We ran r2SCAN on tetragonal Ni₂B (dinickel boride) (space group I4/mcm) (remark: without LO-TO splitting) and found that its highest zone-center phonon is 497 cm⁻¹.
When hexagonal W₂AlC (tungsten aluminum carbide) (space group P6₃/mmc) is calculated with PET-MAD-S 1.6 (machine-learned potential), the lowest optical phonon at the zone centre (negative if imaginary) is 51.74 cm⁻¹.
When rhombohedral ScBiSbInO₆ (space group R3) (P = 2 GPa) is calculated with HSE06, the calculated smallest direct gap is 4.197 eV.
When Pb5Ge2Si3 (space group Imm2) is calculated with r2SCAN, the formation energy is 0.30 eV per atom.
When SnSe2O6 (space group P21/c) (+2.4% biaxial strain in the (100) plane) is calculated with LDA, the calculated band gap is 3.40 eV.
We ran r2SCAN on monoclinic ZrTaC (zirconium tantalum carbide) (space group P2₁/m) and found that its formation energy is -0.68 eV per atom.
In experiments on unstrained Cu3AsS4 (Pmn21), the volume is 18.37 Å³/atom (diffraction). We ran r2SCAN on cubic Cu₃AsS₄ (space group P4̄3m) (uniaxial [110] strain of +2%) and found that its volume is 18.3 Å³ per atom.
When PtZn2Si (space group P63/mmc) is calculated with PBEsol, the phonon-limited resistivity at 300 K is 20.3 μΩ cm.
We ran B1WC on rhombohedral RaAlInBr₆ (radium aluminum indium bromide) (space group R3) and found that its calculated band gap is 4.16 eV.
When orthorhombic GaTaO₄ (gallium orthotantalate) (space group Cmmm) is calculated with r2SCAN, the lowest optical phonon at the zone centre (negative if imaginary) is 89.95 cm⁻¹.
We ran rSCAN on tetragonal Mg₃BN₃ (magnesium boronitride) (space group P4/mmm) (+2% (001) biaxial strain, out-of-plane dimension fixed) and found that its calculated smallest direct gap is 0.838 eV.
We ran r2SCAN+D3(BJ) on monoclinic NbV₃O₁₀ (niobium vanadium oxide) (space group Pm) (remark: doubtful: the cell and its end members may not have kept one structure) and found that its energy of mixing from V2O5 and Nb2O5 in the Pmmn structure is 16.84 meV/atom.